| Formula | Space group | Case | Theory | Result | lab value |
|---|---|---|---|---|---|
| monoclinic Na2PbRh2O6 | #12 | - | r2SCAN shifted to the HSE06 gap | refractive index n for 589 nm light polarised normal to (001) 2.09; refractive index along the a axis at 589 nm 2.94; refractive index nb at 589 nm 2.99 | - |
| Ca2SnBi5 | Imm2 | - | r2SCAN+rVV10 | ρ 8.65 g/cc | - |
| monoclinic C12H6N4O2Zn | #7 | - | r2SCAN+rVV10 | density-of-states mass of conduction electrons 7.2 m_e; Nc at 300 K 4.8e+20 per cm³; CB1–CB2 separation 0.03 eV; hole mass 2.1 m_e; hole DOS effective mass 2.5 m_e; Nv at 300 K 1e+20 per cm³ | - |
| PuCoC2 | Amm2 | - | r²SCAN | modulus of rigidity 97.3 GPa; modulus of elasticity in tension 244 GPa; Poisson ratio (ν) 0.26; ρ 11 g/cc; modulus of hydrostatic compression 159 GPa; universal anisotropy index A^U 0.50 | - |
| monoclinic Ca2Ir2Si2C | #12 | - | r²SCAN | heat of formation -0.71 eV per atom | - |
| tetragonal ScFe2BP | #107 | - | r²SCAN | plasma energy 3.77 eV; square root of the mean-square Fermi velocity 3.98 ×10⁵ m/s; ρ0λ product 15.5 ×10⁻¹⁶ Ω m²; lowest plasma frequency ωp 3.34 eV; highest plasma frequency ωp in any direction 4.51 eV; electrical resistivity times electron mean free path (ρ·λ) for transport along the best axis 13.2 ×10⁻¹⁶ Ω m² | - |
| monoclinic InIrF6 | #12 | - | r2SCAN shifted to the HSE06 gap+SOC | energy at which direct absorption first reaches 1 per micrometre 3.49 eV; calculated energy difference ΔE (absorption onset minus band gap) 0.20 eV; energy at which direct absorption first reaches 10 per micrometre 4.58 eV; direct absorption coefficient at 589 nm 0.00 per μm; ideal solar cell efficiency η (thickness L = 0.5 μm, direct absorption) 1.4 % | - |
| InSnTe2 | R-3m | - | r2SCAN+rVV10 | In 5s partial density of states at the Fermi level per eV per In atom 0.45; In 5p partial density of states at the Fermi level per eV per In atom 0.12; Sn 5s partial density of states at the Fermi level per eV per Sn atom 0.085; Sn 5p partial density of states at the Fermi level per eV per Sn atom 0.30; Te 5s partial density of states at the Fermi level per eV per Te atom 0.020; Te 5p partial density of states at the Fermi level per eV per Te atom 0.34 | - |
| rhombohedral Zr2Cu5Zn12 | #166 | - | r²SCAN | imaginary part of the dielectric constant due to interband transitions at 3 eV 12; imaginary part of the dielectric constant due to interband transitions at 5 eV 7.7 | - |
| orthorhombic CaVSb2O8 | #65 | 121Sb Mössbauer spectrum | r²SCAN | isomeric shift of Sb referred to InSb 7.94 mm/s; quadrupolar coupling constant at the Sb nucleus -4.66 mm/s; antimony electric field gradient (Vzz) 10.6 ×10²¹ V/m²; antimony electric field gradient (EFG) asymmetry parameter 0.54 | - |
| triclinic C10H16O5 | #1 | - | r2SCAN+rVV10 | V/N 8.0 A^3/atom | volume = 8.60 Å³/atom (200 K, diffraction) |
| cubic CrF3 | #227 | - | r2SCAN+U | V/N 16.4 A^3/atom | - |
| tetragonal NaBH4 | #137 | - | r²SCAN | 2p-projected electron count per B site in the occupied bands 2.9; DOS-weighted average of E − E_VBM over occupied B 2p states -1.14 eV; 1s-projected electron count per H site in the occupied bands 1.0; DOS-weighted average of E − E_VBM over occupied H 1s states -2.38 eV | - |
| orthorhombic Ca2RhPtP2 | #26 | - | r²SCAN | L* 73; a* value -2; yellowness (b*) 2; C* value in CIELAB color space 3 | - |
| monoclinic C6H4CdNO5P | #14 | - | r2SCAN+rVV10 shifted to the HSE06 gap | energy at which direct absorption first reaches 1 per micrometre 4.27 eV; calculated energy difference ΔE (absorption onset minus band gap) 0.37 eV; energy at which direct absorption first reaches 10 per micrometre 4.63 eV; direct absorption coefficient at 589 nm 0.00 per μm; ideal solar cell efficiency η (thickness L = 0.5 μm, direct absorption) 0.0 % | - |
| orthorhombic RbB3O5 | #19 | - | HSE06 | calculated smallest direct band-gap energy Eg,dir 7.24 eV; calculated band-gap energy (incl. SOC) 7.21 eV | - |
| orthorhombic Cr2O5 | #19 | - | r2SCAN+U | ⟨q_Bader⟩(Cr) 2.17 e; ⟨q_Bader⟩(O) -0.87 e | - |
| tetragonal MnFe2PtN | #123 | - | r²SCAN | magnetization 1.91 T; DOS spin polarization at EF -65 % | - |
| trigonal CsRuInH6 | #149 | - | r²SCAN | electron effective mass in the ab plane 1.1 m_e; effective electron mass in the c direction 2.3 m_e | - |
| monoclinic Na2Tl3OsO6 | #12 | - | r²SCAN | D(EF) 0.20 per eV per atom | - |
| tetragonal MgRh4Zn8 | #139 | - | r²SCAN | heat of formation -0.36 eV per atom | - |
| orthorhombic Pd5Al3 | #55 | - | r²SCAN | modulus of rigidity 54.0 GPa; modulus of elasticity in tension 147 GPa; Poisson ratio (ν) 0.36; ρ 8.91 g/cc; modulus of hydrostatic compression 175 GPa; universal anisotropy index A^U 0.62 | density = 9.073 g/cm³ (X-ray) |
| tetragonal YZr2Ga2 | #127 | - | r²SCAN | site-projected magnetic moment of Y 0.17 Bohr magnetons; site-projected magnetic moment of Zr 0.23 Bohr magnetons | - |
| tetragonal Ca2Cu4GeSb3 | #115 | - | r²SCAN | real part of the relative permittivity at 633 nm 7.2; imaginary part of the dielectric function at 633 nm 11 | - |